| compound | space group | functional | result | experiment |
|---|---|---|---|---|
| Al2SiO5 | C2/c | HSE06 hybrid DFT | calculated minimum direct band gap 7.93 eV | Al2SiO5 (Pnma): band gap 9.1 eV (single crystal, XPS valence edge plus core-level electron energy loss onset) |
| FeAuF5 (iron gold fluoride) | C2/c | HSE06 hybrid DFT | calculated minimum direct band gap 2.83 eV | - |
| CuFeO2 (copper iron oxide) | P3m1 | r2SCAN+U | calculated minimum direct band gap 0.58 eV | - |
| BaV2F12 (barium vanadium fluoride) | Fd-3 | HSE06 hybrid DFT | calculated minimum direct band gap 5.31 eV; ρ_calc 1.42 g/cc; energy relative to competing phases 34 meV/atom | - |
| Cu3SnO5 (copper tin oxide) | P1 | r2SCAN+rVV10 | calculated minimum direct band gap 0.08 eV | - |
| GdNiO2 (gadolinium nickel oxide) | C2/m | HSE06 hybrid DFT | calculated minimum direct band gap 2.81 eV; ρ_calc 6.39 g/cc; energy relative to competing phases 120 meV/atom | - |
| VSbO4 | I41md | r2SCANh | calculated minimum direct band gap 2.06 eV; ρ_calc 6.01 g/cc; energy relative to competing phases -20 meV/atom | VSbO4 (P42/mnm): density 5980 kg/m³ |
| magnetite (Fe3O4) | - | HSE06 hybrid DFT | calculated minimum direct band gap 0.96 eV; ρ_calc 5.16 g/cc; energy relative to competing phases 7 meV/atom | density 5180 kg/m³ (cubic, 293 K) |
| 8H-SiC | P63mc | HSE06 hybrid DFT | calculated minimum direct band gap 3.86 eV; ρ_calc 3.24 g/cc; energy relative to competing phases -276 meV/atom | SiC (6H, P63mc): density 3.21 g/cm³ (calculated from cell, X-ray); SiC (cubic, F-43m): smallest direct gap 6.0 eV (300 K) |
| TiRu2O6 | P42/mnm | r2SCAN+U | calculated minimum direct band gap 0.29 eV | - |
| Y2Br3 (yttrium bromide) | C2/m | HSE06 hybrid DFT | calculated minimum direct band gap 1.26 eV | - |
| chalcopyrite LiInSe2 | - | HSE06 hybrid DFT | calculated minimum direct band gap 2.61 eV | LiInSe2 (Pna21): band gap 2.83 eV (300 K, UV-vis-NIR transmission) |